{"compound": "EuNi10Ga3", "space_group": "Fmm2", "method": "PBE+U", "formation energy [eV/atom]": -0.28}
{"compound": "sodium lutetium chloride (Na3LuCl6)", "space_group": "R-3, no. 148", "method": "HSE06", "calculated smallest direct gap [eV]": 6.873}
{"compound": "intermetallic Pd5Ni4", "space_group": "Immm, no. 71", "system": "-2% axial strain in the [100] direction", "method": "PBEsol+DMFT", "calculated band gap [eV]": 0.00}
{"compound": "intermetallic Ta5Rh", "space_group": "C2/m, no. 12", "method": "optPBE-vdW", "density of states within about 0.2 eV of the Fermi level [states/eV per atom]": 0.593}
{"compound": "Al4CO4", "space_group": "Cmc2_1, no. 36", "system": "+0.5% axial strain in the [100] direction", "method": "HSE06+BSE", "median energy of the optical transitions [eV]": 8.514}
{"compound": "intermetallic Ru7Co", "space_group": "Fm-3m, no. 225", "system": "(001) biaxial strain, ε∥ = +1.6%, ε⊥ = 0", "method": "HSE06", "calculated band gap [eV]": 0.00}
{"compound": "BaAg2SiSe2Te2", "space_group": "Fmm2, no. 42", "system": "+1% axial strain in the [001] direction", "method": "HSE06", "calculated band gap [eV]": 1.32}
{"compound": "rubidium indium titanium chloride (RbIn2TiCl6)", "space_group": "R3, no. 146", "method": "MACE-MPA-0 (machine-learned potential)", "volume [Å³/atom]": 33.0}
{"compound": "scandium tin phosphide (Sc3SnP2)", "space_group": "P6_3/mmc, no. 194", "method": "optB88-vdW", "density of states within about 0.4 eV of the Fermi level [states/eV per atom]": 0.291}
{"compound": "YCu2Sn2", "space_group": "P4/nmm", "system": "+2% biaxial strain in the (001) plane, other dimensions held", "method": "HSE06", "energy relative to the unstrained cell [meV/atom]": 9.173, "mean in-plane stress, positive in tension [GPa]": 3.393}
{"compound": "intermetallic MgAu5Sn", "space_group": "P4/mmm, no. 123", "method": "r²SCAN", "density [g/cm³]": 13.81, "mean distance to the nearest neighbour [Å]": 2.869, "lattice constant a [Å]": 4.063, "lattice constant c [Å]": 8.218, "mean distance from the Au site to its first shell of neighbours [Å]": 2.890}
{"compound": "LaRuGe2", "space_group": "P21/m", "method": "MACE-MPA-0 (machine-learned potential)", "shear modulus (Hill average) [GPa]": 43.95, "Young's modulus (Hill average) [GPa]": 115.3, "Poisson's ratio (Hill average)": 0.311, "longitudinal speed of sound in a polycrystal [km/s]": 4.577, "transverse speed of sound in a polycrystal [km/s]": 2.395, "elastic Debye temperature [K]": 289.7}
{"compound": "intermetallic TiMnIrNi", "space_group": "P4_2/mmc, no. 131", "method": "PBEsol", "remark": "doubtful: it relaxed to a cell whose proportions differ from the given one's by over 8%", "transverse speed of sound in a polycrystal [km/s]": 2.998, "elastic Debye temperature [K]": 427.0}
{"compound": "USi3", "space_group": "Pm-3m", "method": "r2SCAN+rVV10", "calculated band gap [eV]": 0.00, "measured": "band gap = 0 eV (cubic, metallic, no gap)"}
{"compound": "Al6VCrMn8", "space_group": "I4/mmm", "method": "PET-OMat-S (machine-learned potential)", "shear modulus (Hill average) [GPa]": 73.85, "Young's modulus (Hill average) [GPa]": 188.1, "elastic constant C11 [GPa]": 265.0, "elastic constant C12 [GPa]": 56.55, "elastic constant C13 [GPa]": 115.4, "elastic constant C33 [GPa]": 156.2}
{"compound": "PtC2O4", "space_group": "P2_1/c, no. 14", "method": "r2SCAN+rVV10", "lattice constant a [Å]": 4.800, "lattice constant c [Å]": 6.136, "density [g/cm³]": 5.518, "mean distance to the nearest neighbour [Å]": 1.376, "β of the conventional cell [°]": 123.9}
{"compound": "zinc nitride (Zn3N2)", "space_group": "Fmmm, no. 69", "method": "LDA", "density of states within about 0.2 eV of the Fermi level [states/eV per atom]": 0.087}
{"compound": "cadmium hafnium tin oxide (Cd4Hf3SnO12)", "space_group": "P-1, no. 2", "method": "r²SCAN", "volume [Å³/atom]": 12.3}
{"compound": "Ga5In2P4Sb3", "space_group": "R3m, no. 160", "method": "MACE-MPA-0 (machine-learned potential)", "volume [Å³/atom]": 26.1}
{"compound": "intermetallic La3Ga4", "space_group": "Immm, no. 71", "method": "HSE06", "formation energy [eV/atom]": -0.75}
{"compound": "barium lanthanum ruthenium oxide (Ba2LaRuO6)", "space_group": "R-3, no. 148", "system": "+1.6% axial strain in the [1-100] direction", "method": "r²SCAN", "volume [Å³/atom]": 15.7, "measured": "unstrained Ba2LaRuO6 (P-1): volume = 15.59 Å³/atom (diffraction)"}
{"compound": "In2Al3P4Sb", "space_group": "Imm2", "method": "WC", "hole mass (harmonic mean over directions) [m_e]": 0.341}
{"compound": "AuInGeSe2S2", "space_group": "C2", "system": "+1.6% uniaxial strain along [100], other dimensions held", "method": "GLLB-SC", "mean electron effective mass [m_e]": 0.16}
{"compound": "Li2HgSiSeTe3", "space_group": "P1, no. 1", "method": "PET-OMAD-S (machine-learned potential)", "lowest optical phonon at the zone centre (negative if imaginary) [cm⁻¹]": 17.02}